DFT results

compound & symmetry & functional & V/N [A^3/atom] & measured \\
\hline
strontium hydride bromide & #129 & DFT (PBEsol) & 20.9 & volume = 21.99 Å³/atom (diffraction) \\